crystal & space group & system & functional & remark & result & experiment \\
\hline
TiAlMo5 & Fmm2 & - & PET-OMAD-S (machine-learned potential) & - & volume per atom 15.2 Å³/atom & - \\
PtVMoS6 & Cm & - & LDA & - & mean density of states in a window of roughly ±0.2 eV centred on E_F 0.345 states/eV per atom & - \\
HgZnSSe & P6_3mc & - & r2SCAN & - & calculated direct band gap 0.629 eV & - \\
SrCaCd2O4 & I4/mmm & - & PET-OMat-S (machine-learned potential) & - & volume per atom 15.6 Å³/atom & - \\
PdAuAg2Si6 & P2 & - & SCAN & doubtful: it includes the strain energy of another functional's geometry & formation energy per atom 0.17 eV per atom & - \\
Fe2CrCSn & P4/mmm & - & HSE06 & - & mean density of states in a window of roughly ±0.2 eV centred on E_F 0.367 states/eV per atom; degree of spin polarisation around E_F -2.83 %; largest on-site spin moment 3.211 μ_B & - \\
Ag2ZnSiTe4 & I-42m & - & MACE-MPA-0 (machine-learned potential) & - & C44 15.98 GPa; Hill-averaged Poisson ratio 0.357; aggregate compressional wave velocity V_P 3.168 km s⁻¹; S-wave velocity of the polycrystalline material 1.495 km s⁻¹; Debye temperature derived from elastic moduli 159.4 K & - \\
rutile-type palladium(II) fluoride & - & initially in the rutile phase & LDA & - & volume per atom 12.8 Å³/atom & volume = 13.64 Å³/atom (diffraction) \\
CdHg2ZnTe4 & P-4m2 & - & PBEsol & - & Voigt–Reuss–Hill shear modulus 15.51 GPa; aggregate Young's modulus Y (VRH) 41.57 GPa; C11 67.72 GPa; C12 25.21 GPa; C13 37.04 GPa; C33 56.07 GPa & - \\
Co2AgSi4 & R-3m & - & OFR2 & doubtful: it includes the strain energy of another functional's geometry & formation energy per atom -0.28 eV per atom & - \\
In6GaAs7 & R3 & - & HSE06 & - & calculated direct band gap 0.500 eV; hole effective mass (harmonic mean over directions) 0.074 m0 & - \\
PbGe3 & P-4m2 & - & PBEsol & - & bulk modulus K 52 GPa & - \\